{"formula": "HfNbAlC", "sg": "P3̄m1", "case": "boron-for-carbon substitution (next to 6 Nb), on 1 of 8 sublattice sites", "xc": "GGA-PBE", "substitution energy [eV]": 0.31}
{"formula": "BiSbSeTe₂", "sg": "R3m", "case": "neutral bismuth antisite on the antimony site, 35 atoms per supercell, pure elements as reference", "xc": "PBE+D3(BJ)", "formation energy [eV]": -0.29}
{"formula": "Ni₃RuSi₈", "sg": "Pm3̄m", "xc": "GGA-PBEsol", "density of states within about 0.4 eV of the Fermi level [states/eV per atom]": 0.215}
{"formula": "IrCoSi₂", "case": "(001)-oriented film, thickness ≈ 9 Å", "xc": "GGA-PBE", "work function [eV]": 4.69}
{"formula": "HfNbCN", "sg": "R3m", "case": "(11-20) surface, 8.0 Å film", "xc": "GGA-PBE", "remark": "doubtful", "density of states within about 0.2 eV of the Fermi level [states/eV per atom]": 0.430}
{"formula": "MoSi2-type Ti₂Zn", "sg": "I4/mmm", "case": "neutral vacant titanium site, Zn-rich case, periodic cell with 27 atoms", "xc": "GGA-PBEsol", "remark": "doubtful: it includes the strain energy of another functional's geometry", "formation energy [eV]": 2.21}
{"formula": "H₄NBr", "sg": "P4̄3m", "case": "(110) surface, 11.2 Å thick", "xc": "r²SCAN", "distance between the film's outermost nuclei [Å]": 9.960, "shortest distance between two atoms [Å]": 1.018}
{"formula": "Sc₆VTe₂", "sg": "P6̄2m", "xc": "PET-MAD-S 1.6 (machine-learned potential)", "elastic constant C44 [GPa]": 50.94, "highest zone-centre vibration of the computed cell [cm⁻¹]": 289.3, "Poisson's ratio (Hill average)": 0.262, "longitudinal speed of sound in a polycrystal [km/s]": 4.695, "transverse speed of sound in a polycrystal [km/s]": 2.665, "elastic Debye temperature [K]": 311.9}
{"formula": "ordered Mg₀.₅Zn₀.₅O", "sg": "I2₁2₁2₁", "case": "at a (100) biaxial strain of -1%", "xc": "r2SCAN+D3(BJ)", "calculated widest gap near the Fermi level [eV]": 2.549, "calculated gap between filled and empty levels [eV]": 2.549, "observed": "Mg0.5Zn0.5O (alloy, P63mc): band gap = 4.5 eV (film)"}
{"formula": "Li₃InGa", "sg": "R3m", "xc": "RPBE", "lowest optical phonon at the zone centre (negative if imaginary) [cm⁻¹]": 104.2}
{"formula": "Ni₃Fe", "case": "(111)-oriented film, ~10 Å thick, outermost Ni replaced by Pt", "xc": "revPBE", "net magnetic moment [μB/atom]": 1.14}
{"formula": "B1 zirconium nitride", "case": "neutral carbon interstitial, 32-site supercell", "xc": "GGA-PBE", "largest shift of a host atom [Å]": 1.379}
{"formula": "YScAlInN4", "sg": "Pmm2", "xc": "r²SCAN", "formation energy [eV/atom]": -1.20}
{"formula": "wurtzite aluminum phosphide", "case": "(112̄0) surface, 5.8 Å thick", "xc": "WC", "electron affinity [eV]": 4.54}
{"formula": "Si₂CGe", "sg": "P3m1", "case": "(112̄0) surface, 3.5 Å thick", "xc": "GGA-PBEsol", "surface energy [J/m2]": 0.80}
{"formula": "gallium antimonide", "xc": "PBEsol+D3", "volume [Å³/atom]": 28.1}